Simulation summary

We ran HSE06+D3 on TeSe in P1 (+0.5% uniaxial strain parallel to [100]) and found that its longest center-to-vertex distance in the Se coordination polyhedron is 2.590 angstrom.
We ran r²SCAN on MnAl6 in Cmcm (-1.6% uniaxial strain along [010]) and found that its lattice parameter a is 7.492 angstrom, its unit-cell edge length b is 6.302 angstrom, its cell length c is 8.792 angstrom, its mass per unit volume is 3.470 g/cm³, its mean nearest-neighbor separation is 2.470 angstrom and its shortest Mn–neighbor distance in the first coordination shell is 2.397 angstrom. Experiment gives MnAl6 (Cmcm) a = 7.552, b = 6.498, c = 8.87 Å (on the paper's own axes). Experiment gives unstrained MnAl6 (Cmcm) a density of 3.27 g/cm³ (single crystal, contains slight Zn, Zn0.03Mn0.96Al6).
We ran v2-sregTM on Ag₂AuCu₅ in Amm2 (15 GPa) and found that its reflectance at 589 nm is 73.42 %, its n(589 nm) is 1.010, its imaginary refractive index (589 nm) is 3.340, its n(193 nm) is 1.130 and its imaginary refractive index (193 nm) is 1.446.
When CsSrH3 in Pm-3m (+2% uniaxial strain along [001]) is calculated with PBEsol, the mass per unit volume is 3.303 g/cm³, the mean nearest-neighbor separation is 2.604 angstrom, the shortest Cs–neighbor distance in the first coordination shell is 3.387 angstrom, the longest center-to-vertex distance in the Cs coordination polyhedron is 3.426 angstrom and the mean transverse strain ε_trans is -0.258 %.